According to hybrid DFT (HSE06), PmCl₃ in P6₃/mmc, #194 (remark: 4f levels left out) has a computed minimum vertical gap between the valence and conduction bands of 4.41 eV. According to DFT (r2SCAN), Nb₂CoPt in P4/mmm, #123 has a mean atomic spin moment of cobalt including its induced spin density of 0.96 μB. At the hybrid DFT (HSE06) level, C₈H₈O₃ in P-1, #2 shows a computed minimum vertical gap between the valence and conduction bands of 3.71 eV and a computed band gap with SOC of 3.63 eV. According to DFT (r2SCAN), TaNiZn in P-62m has a C11 of 321 GPa, a C12 of 120 GPa, a C13 of 156 GPa, a C33 of 258 GPa and a C44 of 91.3 GPa. According to DFT (r2SCAN), TaFeCoZn in F-43m, #216 has a Weiss temperature of -516 K. At the DFT (r2SCAN) level, HfZr₂IrAu₂In₃ in Amm2, #38 shows an imaginary part of the dielectric constant due to interband transitions at 0.5 eV of 46, an imaginary part of the dielectric constant due to interband transitions at 0.75 eV of 38, an imaginary part of the dielectric constant due to interband transitions at 1 eV of 26, an imaginary part of the dielectric constant due to interband transitions at 1.25 eV of 24, an imaginary part of the dielectric constant due to interband transitions at 1.5 eV of 24 and an imaginary part of the dielectric constant due to interband transitions at 2 eV of 26. At the DFT (r2SCAN) level, Ti₂Rh₂Zn in Immm, #71 shows a reflectivity at 450 nm of 55 %, a reflectivity at 550 nm of 50 %, a reflectivity at 633 nm of 49 % and a reflectivity at 650 nm of 49 %. At the DFT (r2SCAN) level, AcAl₃(BO₃)₄ in R32, #155 shows a 2p-projected electron count per B site in the occupied bands of 1.0, a DOS-weighted average of E − E_VBM over occupied B 2p states of -4.94 eV, a 2p-projected electron count per O site in the occupied bands of 4.9 and a DOS-weighted average of E − E_VBM over occupied O 2p states of -3.27 eV. At the DFT (r2SCAN) level, Ti₅Mo₃ in Pmm2, #25 shows a reflectivity at 450 nm of 53 %, a reflectivity at 550 nm of 56 %, a reflectivity at 633 nm of 58 % and a reflectivity at 650 nm of 58 %. According to DFT (r2SCAN), Au₂Sb in Cmcm, #63 has an avg. Bader charge (Au) of -0.33 e and an avg. Bader charge (Sb) of 0.66 e. According to DFT (r2SCAN), Pd₂OF₂ in I4₁/amd, #141 has an average Bader volume per Pd atom of 20.1 Å³, an average Bader volume per O atom of 9.7 Å³ and an average Bader volume per F atom of 16.1 Å³. At the DFT (r2SCAN) level, KCu₃Te₂ in C2/m, #12 shows a 3p-projected electron count per K site in the occupied bands of 6.0, a DOS-weighted average of E − E_VBM over occupied K 3p states of -15.29 eV, a 3d-projected electron count per Cu site in the occupied bands of 9.8, a DOS-weighted average of E − E_VBM over occupied Cu 3d states of -2.82 eV, a 5s-projected electron count per Te site in the occupied bands of 1.8 and a DOS-weighted average of E − E_VBM over occupied Te 5s states of -12.04 eV. At the hybrid DFT (HSE06) level, CuTa₂(P₂O₇)₃ in P2₁/c, #14 shows a computed minimum vertical gap between the valence and conduction bands of 4.26 eV and a computed band gap with SOC of 4.23 eV. At the r²SCAN+rVV10 level, Na₃SrEu₂Sb₃ in Amm2, #38 shows an avg. Bader charge (Na) of 0.77 e, an avg. Bader charge (Sr) of 1.37 e, an avg. Bader charge (Eu) of 1.26 e and an avg. Bader charge (Sb) of -2.07 e. According to r²SCAN+U shifted to the HSE06 gap, Mg₂Co₃O₈ in P6₃mc, #186 has a refractive index at 589 nm (E ⊥ c) of 3.16 and a refractive index along the c axis at 589 nm of 2.56. At the DFT (r2SCAN) level, RbNa₂Cu₃P₂ in R-3m, #166 shows a basal-plane hole effective mass of 0.38 m_e and a m_h* (∥ c) of 1.4 m_e. At the DFT (r2SCAN) level, AgRu₂(P₂O₇)₂ in P-1, #2 shows a μ_0M_s of 0.14 T and a DOS spin polarization at E_F of -100 %. At the r²SCAN shifted to the HSE06 gap level, Sr₂Cu₂GaAlO₇ in Ima2, #46 shows an index of refraction for a-polarized light (589 nm) of 1.86, a RI at 589 nm (along b) of 2.23 and a refractive index along the c axis at 589 nm of 2.22. At the r²SCAN shifted to the HSE06 gap level, Ba₃CaRu₂O₉ in P-3m1, #164 shows a zero-frequency electronic refractive index of 2.40, an ε_∞ of 5.76, a real refractive index (589 nm) of 2.62, a long-wavelength birefringence of 0.003, a 589 nm birefringence of 0.022 and an E_onset (direct absorption, α = 1/μm) of 2.91 eV. According to r²SCAN+rVV10, Rb₄CeTb₃S₈ in R-3m, #166 has a formation energy of -2.16 eV/atom. At the DFT (r2SCAN) level, UAsS in P4/nmm shows a net spin moment of 0.90 μB/atom. In the lab, UAsS (P4/nmm) shows a saturation moment per atom of 0.39 μB (4.2 K, spontaneous moment from easy-axis magnetisation). According to DFT (r2SCAN), α-eucryptite (LiAlSiO₄) in R3, #146 has a C15 of 1.4 GPa. At the DFT (r2SCAN) level, ordered Sr₀.₈₇₅Ca₀.₁₂₅ in P-6m2, #187 shows a volume per atom of 54.6 Å³/atom. At the DFT (r2SCAN) level, Zr₄ZnSb in P4/mcc, #124 shows a 4d-projected local density of states at the Fermi level per eV per zirconium atom of 1.02, a 3d-projected local density of states at the Fermi level per eV per zinc atom of 0.028, a 5s-projected local density of states at the Fermi level per eV per antimony atom of 0.020 and a 5p-projected local density of states at the Fermi level per eV per antimony atom of 0.12.